Simulation summary

DFT (PBEsol) run on GaN [R-3m] finished: V/N = 11.9 A^3/atom; vs experiment: GaN (P63mc): volume = 11.52 Å³/atom (diffraction)
SCAN run on In5GaP6 [P3m1, no. 156] finished: calculated minimum vertical band gap = 0.819 eV